Computed values

| Formula | Symmetry | experiment | Method | Incompressibility [GPa] |
|---|---|---|---|---|
| monoclinic HfZrIr6Ge8 | Cm | - | PET-OMat-S (machine-learned potential) | 141 |
| monoclinic Cu2ZnGa2Se5 | Cm | - | MACE-MPA-0 (machine-learned potential) | 58 |
| monoclinic ordered Al0.75In0.25Se | Cm | - | r2SCAN+D3(BJ) | 29 |
| tetragonal La2AsTe | P4/mmm | - | DFT-PBEsol | 68 |
| NaCl-type strontium monosulfide | - | bulk modulus = 58 GPa (powder) | PET-MAD-S 1.6 (machine-learned potential) | 53 |
| trigonal Ca6SO2Cl6 | P-31m | - | MACE-MPA-0+D3(BJ) (machine-learned potential) | 31 |
| cubic RhAsTe | P213 | - | DFT (r2SCAN) | 129 |
| monoclinic Zn2Hg3SeTe4 | C2 | - | Stillinger-Weber (force field) | 50 |